CoAgSn8 (C222) / SevenNet-l3i5 (machine-learned potential) (remark: without LO-TO splitting) / highest-frequency Γ mode without LO–TO splitting 150 cm^-1
WSeTe, sheet, +1.5% biaxial strain in its plane / r2SCAN (remark: without LO-TO splitting) / highest-frequency Γ mode without LO–TO splitting 277 cm^-1
SnGeO4 (No. 65), uniaxial strain ∥ [010]: +1.2% / rigid-ion Morse (force field) (remark: without LO-TO splitting) / highest-frequency Γ mode without LO–TO splitting 904 cm^-1
HfSi5N8 (R-3m) / PBEsol (remark: without LO-TO splitting) / highest-frequency Γ mode without LO–TO splitting 933 cm^-1
rock salt ZrC (No. 225) / PBEsol (remark: without LO-TO splitting) / highest-frequency Γ mode without LO–TO splitting 442 cm^-1; vs experimental value: zone-centre TO phonon = 13 THz (zone-centre optical mode, TO and LO not distinguished)
Hg2ZnS2Se (No. 119) / Stillinger-Weber (force field) (remark: without LO-TO splitting) / highest-frequency Γ mode without LO–TO splitting 429 cm^-1
CdHg3Zn2S6 (P3m1) / PET-MAD-S 1.6 (machine-learned potential) (remark: without LO-TO splitting) / highest-frequency Γ mode without LO–TO splitting 328 cm^-1
Cs2S3 (No. 36) / LDA (remark: without LO-TO splitting) / highest-frequency Γ mode without LO–TO splitting 445 cm^-1
Al3PAsSb (No. 156) / PET-MAD-S 1.6 (machine-learned potential) (remark: without LO-TO splitting) / highest-frequency Γ mode without LO–TO splitting 415 cm^-1
MgGa2GeN4 (No. 25), under biaxial strain of +2% in the (001) plane, other dimensions fixed / PET-MAD-S 1.6 (machine-learned potential) (remark: without LO-TO splitting) / highest-frequency Γ mode without LO–TO splitting 741 cm^-1
K2BiSbS4 (No. 12) / PET-OMat-S (machine-learned potential) (remark: without LO-TO splitting) / highest-frequency Γ mode without LO–TO splitting 246 cm^-1
PtCuGa (No. 216) / PET-OMat-S (machine-learned potential) (remark: without LO-TO splitting) / highest-frequency Γ mode without LO–TO splitting 220 cm^-1
TiW (No. 11), biaxially strained by +1% in the (001) plane / EAM (force field) (remark: without LO-TO splitting) / highest-frequency Γ mode without LO–TO splitting 300 cm^-1
TaW (Cmmm) / r2SCAN (remark: without LO-TO splitting) / highest-frequency Γ mode without LO–TO splitting 194 cm^-1
Au2GaSn2Sb (No. 115) / MACE-MPA-0 (machine-learned potential) (remark: without LO-TO splitting) / highest-frequency Γ mode without LO–TO splitting 137 cm^-1
rutile SnO2 (No. 136), uniaxial strain ∥ [001]: -2% / PBEsol (remark: without LO-TO splitting) / highest-frequency Γ mode without LO–TO splitting 738 cm^-1; vs experimental value: unstrained SnO2 (rutile, P42/mnm): highest zone-centre phonon = 779.5 cm⁻¹ (powder, 80 K, Raman spectroscopy)
Mg2Sn (Fm-3m), on the lattice of Mg2Pb / MACE-MPA-0 (machine-learned potential) (remark: without LO-TO splitting) / highest-frequency Γ mode without LO–TO splitting 186 cm^-1; vs experimental value: unstrained Mg2Sn (antifluorite, Fm-3m): highest zone-centre phonon = 221 cm⁻¹ (ceramic, 300 K, Raman spectroscopy)
3C-SiC, under +4.5% shear between [001] and [110] / PBE (remark: without LO-TO splitting) / highest-frequency Γ mode without LO–TO splitting 801 cm^-1; vs experimental value: unstrained SiC (3C (zinc blende), F-43m): highest zone-centre phonon = 797.5 cm⁻¹ (292 K, FTIR reflectance)
LaIr3Ge2 (No. 191), uniaxial strain ∥ [1-100]: +1.5% / r2SCAN (remark: without LO-TO splitting) / highest-frequency Γ mode without LO–TO splitting 267 cm^-1
PtS2, atomically thin sheet, cell parameters taken from PtSe2 / PBEsol (remark: without LO-TO splitting) / highest-frequency Γ mode without LO–TO splitting 318 cm^-1
YScGaN3 (No. 156) / PBE (remark: without LO-TO splitting) / highest-frequency Γ mode without LO–TO splitting 597 cm^-1
CdZnS2 (No. 115), biaxially strained by +0.75% in the (001) plane / PBEsol (remark: without LO-TO splitting) / highest-frequency Γ mode without LO–TO splitting 302 cm^-1
Na3OCl (No. 221), under biaxial strain of +2% in the (001) plane, other dimensions fixed / LDA (remark: without LO-TO splitting) / highest-frequency Γ mode without LO–TO splitting 448 cm^-1
α-Sn, P = 3 GPa / optB88-vdW (remark: without LO-TO splitting) / highest-frequency Γ mode without LO–TO splitting 194 cm^-1; vs experimental value: Sn (diamond cubic (alpha-Sn), Fd-3m): highest zone-centre phonon = 198 cm⁻¹ (film, 300 K, Raman spectroscopy)
ilmenite-type LiTaO3 (No. 148) / PBEsol (remark: without LO-TO splitting) / highest-frequency Γ mode without LO–TO splitting 777 cm^-1
Ni4Sb3S5 (No. 146) / MACE-MPA-0 (machine-learned potential) (remark: without LO-TO splitting) / highest-frequency Γ mode without LO–TO splitting 311 cm^-1
zinc blende HgSe (No. 216) / LDA (remark: without LO-TO splitting) / highest-frequency Γ mode without LO–TO splitting 137 cm^-1; vs experimental value: highest zone-centre phonon = 133 cm⁻¹ (90 K, Raman scattering)
SnBi (No. 119), biaxially strained by +3.6% in the (100) plane / PET-OMat-S (machine-learned potential) (remark: without LO-TO splitting) / highest-frequency Γ mode without LO–TO splitting 74 cm^-1
KLiZrS3 (No. 63) / PET-OMAD-S+D3(BJ) (machine-learned potential) (remark: without LO-TO splitting) / highest-frequency Γ mode without LO–TO splitting 536 cm^-1
zinc blende InSb (No. 216), uniaxial strain ∥ [001]: -2% / PBE (remark: without LO-TO splitting) / highest-frequency Γ mode without LO–TO splitting 168 cm^-1; vs experimental value: unstrained InSb (F-43m): highest zone-centre phonon = 179.5 cm⁻¹ (300 K, THz-TDS and far-FTIR reflectivity)
δ2-MoN / PBE (remark: without LO-TO splitting) / highest-frequency Γ mode without LO–TO splitting 556 cm^-1
H2FeO2, sheet / PBEsol (remark: without LO-TO splitting) / highest-frequency Γ mode without LO–TO splitting 3661 cm^-1